Calculated properties

[SevenNet-0 (machine-learned potential)] NiAg4Cu3 (space group C2/m): volume = 15.0 Å³/atom
[WC] K2O, atomically thin sheet, same cell size and shape as Tl2O: electron work function = 1.60 eV
[DFT-PBEsol] PbAg2SiO4 (space group I-4): volume = 14.2 Å³/atom
[DFT-PBEsol] ScSe2 (space group Pmmn): calculated energy gap = 0.00 eV
[DFT (r2SCAN)] NiV7 (space group Im-3m): isotropic Poisson ratio (VRH) = 0.416, longitudinal sound speed in the polycrystalline material = 6.058 km s⁻¹, polycrystalline transverse sound velocity = 2.296 km s⁻¹, Debye temperature from elastic wave velocities = 331.7 K
[DFT (r2SCAN)] Cu3Sr2O5 (space group Immm), [010]–[001] shear strain: +0.75%: N(E) within ~0.2 eV of EF = 0.386 states/eV per atom, energy relative to the unstrained structure = 0.169 meV/atom, tangential stress = 0.592 GPa
[vdW-DF-cx] C12H10Cl2CdN2O4 (space group P-1): average electron effective mass = 5.86 m_0
[PET-OMAD-S (machine-learned potential)] Ag15P4S16Cl3 (space group I-43d), (110) plane strained biaxially by +1.5% (remark: doubtful: the cells may differ in a second way, such as a distortion that only some of them made, so their differences needn't come from the stated change): volume = 20.8 Å³/atom; vs lab value: unstrained Ag15P4S16Cl3 (I-43d): volume = 21.49 Å³/atom (diffraction)
[PET-OMat-S (machine-learned potential)] In3Al5Cu4Ru2 (space group C2): enthalpy of formation = -0.14 eV atom⁻¹
[DFT-PBEsol] RhHfLiGe (space group F-43m): enthalpy of formation = -0.76 eV atom⁻¹
[PET-OMat-S (machine-learned potential)] Re3Ta5 (space group P4/mmm): enthalpy of formation = -0.37 eV atom⁻¹
[DFT-PBEsol] NiCoSi (space group Pnma), under 10 GPa: N(E) within ~0.4 eV of EF = 0.749 states/eV per atom
[DFT (r2SCAN)] PtCr2WC (space group P4/mmm), (001) plane strained biaxially by +1%: out-of-plane strain ε⊥ for the (001) orientation = -0.270 %
[DFT (r2SCAN)] Ni2Ti2SiGe (space group P2_1/m), under 8 GPa (remark: doubtful: the average over energy may be far from the value at the Fermi level itself, and can even change the other way): N(E) within ~0.4 eV of EF = 0.448 states/eV per atom
[DFT (r2SCAN)] Cd5S2SeTe2 (space group R-3m): crystallographic density Dx = 6.657 g/cm3, average nearest-neighbour interatomic distance = 2.850 Å, lattice parameter a = 4.063 Å, unit-cell edge length c = 50.28 Å, mean Cd-site bond distance (CN = 6) = 2.886 Å
[DFT-PBEsol] Ga3PdPt2LaCa2 (space group Amm2), under 3 GPa: N(E) within ~0.2 eV of EF = 0.575 states/eV per atom
[DFT-PBEsol] SrTa4O11 (space group P6322), at 12 GPa: calculated smallest valence-to-conduction band gap at the same k-point = 3.917 eV
[PET-OMat-S (machine-learned potential)] ordered Cd0.5Zn0.5Te (space group R3m), (0001) plane strained biaxially by -2%: energy relative to the unstrained structure = 6.304 meV/atom, mean in-plane stress σ∥ (positive = tensile) = -1.585 GPa
[r²SCAN0] Zn3PbTe4 (space group I-42m): calculated energy gap = 1.88 eV
[DFT-PBEsol] AsNi2GaO6 (space group R3), same cell size and shape as SbNi2GaO6: elastic stiffness constant C44 = 43.90 GPa, maximum atom-resolved spin moment = 1.456 μB, isotropic Poisson ratio (VRH) = 0.318, longitudinal sound speed in the polycrystalline material = 6.028 km s⁻¹, polycrystalline transverse sound velocity = 3.111 km s⁻¹, Debye temperature from elastic wave velocities = 478.2 K
[PBEsol+DMFT] beta-IrTi (space group Pm-3m): long-time d-shell moment in the paramagnet (maximum over sites) = 0.191 μB, largest equal-time local magnetic moment of any d shell = 1.585 μB, quasiparticle mass enhancement factor m*/mb = 1.113
[DFT-PBEsol] Bi4SnSe4 (space group C2/m): enthalpy of formation = -0.22 eV atom⁻¹
[hybrid DFT (HSE06)] SbGaO2Se (space group P4mm), -1.5% biaxial strain in the (001) plane: lattice parameter a = 3.694 Å, unit-cell edge length c = 5.893 Å, crystallographic density Dx = 6.247 g/cm3, average nearest-neighbour interatomic distance = 2.115 Å, shortest Ga nearest-neighbour distance = 1.995 Å, largest Ga–ligand distance in the first coordination shell = 1.995 Å
[GFN1-xTB (tight binding)] PtSnTi2S8 (space group P2/m), +1% (001) biaxial strain, out-of-plane dimension fixed (remark: doubtful: it relaxed to a cell whose proportions differ from the given one's by over 8%): calculated energy gap = 0.00 eV
[PBEsol+SOC] CrAsSiO (space group Pmmn), up-up-down-down antiferromagnetic order: calculated energy gap = 0.00 eV
[PET-OMat-S (machine-learned potential)] Sc4SbTe4 (space group I4/m): volume = 27.9 Å³/atom
[DFT-PBEsol] TlLiKAs (space group R3m): enthalpy of formation = -0.40 eV atom⁻¹
[MS0] Tl3AlNi6Y2 (space group C2/m), (100) plane strained biaxially by +2%: calculated energy gap = 0.00 eV
[DFT (r2SCAN)] CaSb2RuO6 (space group R3), -4.5% [0001] uniaxial strain: net spin moment = 0.20 μB per atom
[MACE-MPA-0 (machine-learned potential)] MgH12TeO9 (space group R3): elastic stiffness constant C44 = 11.49 GPa, isotropic Poisson ratio (VRH) = 0.262, longitudinal sound speed in the polycrystalline material = 4.484 km s⁻¹, polycrystalline transverse sound velocity = 2.546 km s⁻¹, Debye temperature from elastic wave velocities = 401.7 K
[DFT-PBEsol] HgZr4Hf (space group P4/mmm), same cell size and shape as HfZr4Zn: N(E) within ~0.2 eV of EF = 1.067 states/eV per atom, Hill shear modulus = 36.27 GPa, Young's modulus (Voigt–Reuss–Hill average) = 99.02 GPa, elastic stiffness constant C11 = 174.8 GPa, elastic stiffness constant C12 = 71.01 GPa, elastic stiffness constant C13 = 115.2 GPa
[DFT-PBEsol] PtSmGe (space group Cmcm): crystallographic density Dx = 11.12 g/cm3, average nearest-neighbour interatomic distance = 2.713 Å, lattice parameter a = 4.325 Å, b-axis length = 7.479 Å, unit-cell edge length c = 7.722 Å, mean Pt-site bond distance (CN = 3) = 2.495 Å